HSE run on AgAl₄ (space group No. 187) finished: computed VBM–CBM gap = 0.00 eV
PBE0 run on FeGe₂ (space group No. 136) finished: computed VBM–CBM gap = 1.37 eV [observed: FeGe2 (I4/mcm): band gap = 0 eV (metallic, no gap)]
GGA-PBEsol run on Hf₃SnH (space group No. 221) (remark: doubtful) finished: electron-phonon coupling parameter = 2.641, electron MFP at 300 K = 1.364 nm
SOGGA run on Ba₂AlNbO₆ (space group No. 225) (remark: without LO-TO splitting) finished: highest phonon wavenumber at q = 0 (without LO–TO splitting) = 765 1/cm
r²SCAN run on AgMnO₂ (space group No. 12), +2% biaxial strain in the (100) plane, other dimensions held (remark: not the ground state) finished: magnetization M = 1.00 μB/atom
PET-MAD-S 1.6+D3(BJ) (machine-learned potential) run on Ga2Al4P3As3 (space group P-4m2) finished: single-crystal elastic constant C44 = 57.56 GPa, polycrystalline Poisson's ratio ν (Hill average) = 0.252, empirical-model Hv = 6.668 GPa, longitudinal acoustic velocity (polycrystalline average) = 6.022 km/s, vt (polycrystal) = 3.470 km/s, Debye temperature from elastic wave velocities = 413.7 K
PET-MAD-S 1.6 (machine-learned potential) run on Cu₂ZnSiS₂Te₂ (space group No. 5), +1.5% biaxial strain in the (001) plane, other dimensions held finished: softest optical mode frequency at q = 0 (negative if unstable) = 72.33 1/cm
GGA-PBEsol run on Cd₅ZnSe₂Te₄ (space group No. 156) (remark: doubtful: the gap is so narrow that the bands may be inverted) finished: me* = 0.05 mₑ
G0W0+BSE run on CdBr3 (space group C2) finished: Eb^exc of the direct-exciton ground state = 2.277 eV, real part of the complex refractive index at 589 nm with excitonic effects = 1.916
r²SCAN run on Nb₆Cu₃Ag (space group No. 38) finished: longest Ag–X distance (X = first-shell neighbor) = 3.316 Å
HSE run on BaLa2Au (space group P4mm) finished: volume = 37.1 Å^3/atom
r²SCAN run on AgGa₂Ge (space group No. 123) (remark: doubtful: it relaxed to a cell whose proportions differ from the given one's by over 8%) finished: heat of formation = 0.24 eV/atom
HSE run on Ra₄AsP₃H₄ (space group No. 160) finished: computed lowest direct band-gap energy E_dir = 1.660 eV
PET-OMat-S (machine-learned potential) run on NiAl4Ga (space group P4/mmm) (remark: without LO-TO splitting) finished: highest phonon wavenumber at q = 0 (without LO–TO splitting) = 310 1/cm
optB88-vdW run on HfZr₂Al (space group No. 139) finished: electronic DOS in a window of about ±0.2 eV centered on the Fermi energy = 0.815 states/eV per atom, Fermi-surface average of vF = 3.461 10⁵ m/s
WC+SOC run on tetragonal YC2 (space group I4/mmm), -1% biaxial strain in the (001) plane finished: computed VBM–CBM gap = 0.00 eV [observed: unstrained YC2 (CaC2 type (C11a), body-centred tetragonal, I4/mmm): band gap = 0 eV (a metal, no gap)]
DD-RSH-CAM run on Ba₂La₄SO₇ (space group No. 160), +4.5% biaxial strain in the (0001) plane, other dimensions held finished: computed lowest direct band-gap energy E_dir = 5.479 eV
GGA-PBEsol run on GaAl₅P₆ (space group No. 156) finished: volume = 20.4 Å^3/atom
r²SCAN run on K₂RbErI₆ (space group No. 146) (remark: without LO-TO splitting) finished: highest phonon wavenumber at q = 0 (without LO–TO splitting) = 128 1/cm
r²SCAN run on cubic BaMoO₃, -2% uniaxial strain along [111] finished: softest optical mode frequency at q = 0 (negative if unstable) = 141.5 1/cm
WC run on CdSnSe₂ (space group No. 123), on the lattice of CdHgSe2 finished: softest optical mode frequency at q = 0 (negative if unstable) = 37.90 1/cm
HSE run on Pt₄Pd₄MgCd (space group No. 12) finished: volume = 15.5 Å^3/atom
GGA-PBEsol run on Zr₃CuAu₂Ga₃Sn₃ (space group No. 2), -1% biaxial strain in the (010) plane (remark: without LO-TO splitting) finished: highest phonon wavenumber at q = 0 (without LO–TO splitting) = 229 1/cm
r²SCAN+rVV10 run on Ti₃GaB₄ (space group No. 47) finished: electronic DOS in a window of about ±0.2 eV centered on the Fermi energy = 0.319 states/eV per atom